## B1 ScS, ε_[001] = +2.4%, uniaxial
DFT (r2SCAN) results
calculated band gap: 0.00 eV
experimental value: unstrained ScS (Fm-3m): band gap = 0 eV (a metal, no gap)

## beta-brass (CuZn) (space group Pm-3m), +2% biaxial strain in the (111) plane
DFT (r2SCAN) results
lowest optical phonon at the zone centre (negative if imaginary): 185.1 cm⁻¹

## CdCNi3 (space group Pm-3m), on the lattice of MgCNi3
AM05 results
net magnetic moment: 0.00 μB per atom

## trigonal MgGeN₂ (space group P3m1, trigonal), +1.5% (0001) biaxial strain
DFT (PBEsol) results
bulk modulus: 124 GPa

## fluorite CaF₂, -1% (111) biaxial strain
HSE06@PBE results
calculated band gap: 9.54 eV
experimental value: unstrained CaF2 (Fm-3m): band gap = 12.0 eV

## NiAs-type PtSn (space group P6₃/mmc, hexagonal), -1.2% (0001) biaxial strain
optB88-vdW results
density of states within about 0.2 eV of the Fermi level: 0.409 states/eV per atom
mean Fermi velocity: 8.761 10⁵ m/s
energy relative to the unstrained cell: 4.380 meV/atom
mean in-plane stress, positive in tension: -2.905 GPa

## anatase HfO₂
GW (G₀W₀@PBE) results
calculated smallest direct gap: 6.639 eV
experimental value: HfO2 (monoclinic, P21/c): smallest direct gap = 5.61 eV (powder, 300 K, diffuse reflectance)

## tetragonal WMo₂ (space group I4/mmm, tetragonal)
DFT (r2SCAN) results
resistivity times mean free path, ρλ (in the basal plane): 7.344 10⁻¹⁶ Ω m²
resistivity times mean free path, ρλ (along c): 6.702 10⁻¹⁶ Ω m²